DFT results

At the PET-OMat-S (machine-learned potential) level, monoclinic Zn<sub>2</sub>MgCaBa<sub>2</sub>Se<sub>6</sub> (C2/m) shows a volume of 27.3 Å³ per atom.

According to MACE-MPA-0 (machine-learned potential), trigonal ZrGe<sub>2</sub>O<sub>6</sub> (P-31m) has a volume of 10.9 Å³ per atom.

According to r2SCAN+D3(BJ), monoclinic NbTiSe<sub>4</sub> (P2/m) (+2% (001) biaxial strain) has a volume of 22.5 Å³ per atom.

According to r2SCAN, rhombohedral ordered AgMg<sub>0.5</sub>Hg<sub>0.5</sub>F<sub>3</sub> (R-3) has a volume of 13.7 Å³ per atom.

According to GFN1-xTB (tight binding), rhombohedral VGa<sub>3</sub>O<sub>7</sub> (R3m) (+1% (11-20) biaxial strain) has a volume of 12.0 Å³ per atom.

At the r2SCAN level, Rb3BAs2 (C2/c) (at 4.5 GPa) shows a volume of 29.2 Å³ per atom. In experiments on Rb3BAs2 (C2/c) at ambient pressure, the volume is 34.62 Å³/atom (diffraction).

At the r2SCAN+D3(BJ) level, tetragonal MoHgSr<sub>2</sub>O<sub>6</sub> (I4/m) shows a volume of 13.8 Å³ per atom.

According to LDA, CdSb2 (Pna21) has a volume of 34.2 Å³ per atom.